Q: What does r2SCAN+SOC give for the (010) surface plane of IrPdSi₂ (iridium palladium silicide) (space group #11) (10.5 Å film)?
A: The calculated energy gap is 0.00 eV.

Q: What does rMS-RPBEl give for PtSnSe (space group Pca21)?
A: The calculated energy gap is 0.30 eV.

Task: estimate the r2SCAN meta-GGA result for palladium monotelluride (PdTe) (space group #160).
Answer: calculated energy gap 0.00 eV
When PdTe (P63/mmc) is measured, the band gap is 0 eV (a metal, no gap).

Q: What does TASK give for Ca₂BeN₂ (calcium beryllium nitride) (space group #139)?
A: The calculated energy gap is 2.44 eV.

Task: estimate the HSE06 hybrid DFT result for the (110) surface of RuNi4Ga5 (space group P4/mmm) (4.2 Å film).
Answer: calculated energy gap 0.00 eV

Task: estimate the HSE06 hybrid DFT result for the (100) Ba₂Ca₂SbBiS surface (space group #107) (5.2 Å film).
Answer: calculated energy gap 1.59 eV

Q: What does HSE12 give for As2O3 (space group P21)?
A: The calculated energy gap is 5.02 eV.
Experiment gives As2O3 (phase not stated) a band gap of 4.0 eV (approximate value).

Task: estimate the HSE06 hybrid DFT result for the (101̄0) intermetallic Ru₂Rh surface (space group #164) (9.3 Å film).
Answer: calculated energy gap 0.00 eV

Task: estimate the HSEsol result for the (100) intermetallic SrMg₂AuGa surface (space group #107) (6.6 Å film).
Answer: calculated energy gap 0.00 eV

Q: What does WC give for Y3AuZn2 (space group P4/mmm)?
A: The calculated energy gap is 0.00 eV.

Q: What does SOGGA give for the (100) surface plane of HfZr₂TiO₈ (hafnium zirconium titanium oxide) (space group #44) (10.1 Å film) (remark: doubtful: a label or description may not fit the structure that was computed)?
A: The calculated energy gap is 1.69 eV.

Task: estimate the HSE06 hybrid DFT result for ScHfZrZn3 (space group I4/mmm).
Answer: calculated energy gap 0.00 eV

Task: estimate the HSE06 hybrid DFT result for Ni₆TiSi₂Ge₂ (space group #38).
Answer: calculated energy gap 0.00 eV

Q: What does HSE06 hybrid DFT give for SnCdBr2I2 (space group C2/m)?
A: The calculated energy gap is 2.88 eV.

Task: estimate the r2SCAN meta-GGA result for the (110) surface plane of Cs₂Ni₃Te₄ (cesium nickel telluride) (space group #69) (8.5 Å film).
Answer: calculated energy gap 0.00 eV

Q: What does r2SCAN+D3(BJ) give for a 2D sheet of Hf₂ZrS₄Se₂ (space group #5) (3 layers)?
A: The calculated energy gap is 1.22 eV.

Q: What does GGA-PBEsol give for the (100) intermetallic Pt₂Ni₅Ga₂ surface (space group #12) (10.5 Å film)?
A: The calculated energy gap is 0.00 eV.

Q: What does vdW-DF3-opt1 give for the (001) surface of ScZrCoSi2 (space group C2/m) (8.2 Å film)?
A: The calculated energy gap is 0.00 eV.

Q: What does HISS+SOC give for the (010) Pb₄Cd₂S₃Se₃ surface (space group #12) (6.2 Å film) (remark: doubtful: the k-points may have missed a band edge, or a crossing of bands)?
A: The calculated energy gap is 0.21 eV.

Task: estimate the r2SCAN+D3(BJ) result for intermetallic RhAl₃ (space group #194).
Answer: calculated energy gap 0.00 eV

Q: What does DFT-LDA give for the (11-20) surface of Ru3Co2Ni (space group P3m1) (3.9 Å film)?
A: The calculated energy gap is 0.00 eV.

Q: What does HSE06 hybrid DFT give for Ta₁₀Ge₇ (tantalum germanide) (space group #162)?
A: The calculated energy gap is 0.00 eV.

Task: estimate the SCAN+rVV10 result for the (110) Ga₃PAs₂ surface (space group #20) (15.9 Å film).
Answer: calculated energy gap 1.10 eV

Task: estimate the r2SCAN meta-GGA result for CaNiSi2 (space group Cmcm).
Answer: calculated energy gap 0.00 eV

Task: estimate the HSEsol result for the (100) Cs₄TeHI surface (space group #107) (11.3 Å film).
Answer: calculated energy gap 2.09 eV

Task: estimate the HISS result for the (100) In₅P₂As₃ surface (space group #5) (4.7 Å film).
Answer: calculated energy gap 0.92 eV
When In5P2As3 (alloy, F-43m) is measured, the band gap is 0.79 eV (film, 77 K, photoluminescence).

Q: What does HSE06 hybrid DFT give for a (11-20) film of Ni2AgIn2 (about 9 Å thick, with Co for the outermost Ag)?
A: The calculated energy gap is 0.00 eV.

Q: What does GGA-PBEsol give for the (11-20) surface of Fe4PtNi3 (space group R3m) (6.4 Å film)?
A: The calculated energy gap is 0.00 eV.

Task: estimate the HSE12 result for the (11-20) surface of CsKZn2As2 (space group P-3m1) (4.2 Å film).
Answer: calculated energy gap 2.05 eV

Q: What does GGA-PBEsol give for Rb2Cd2OSe2 (space group P-1)?
A: The calculated energy gap is 1.31 eV.

Q: What does TASK give for SrBe₂PAs (space group #107)?
A: The calculated energy gap is 1.53 eV.

Q: What does HSE12s+SOC give for a 2D sheet of titanium(IV) telluride (TiTe₂) (space group #186) (1 layer)?
A: The calculated energy gap is 0.00 eV.
In the lab, bulk TiTe2 (P-3m1) shows a band gap of 0 eV (metallic, no gap).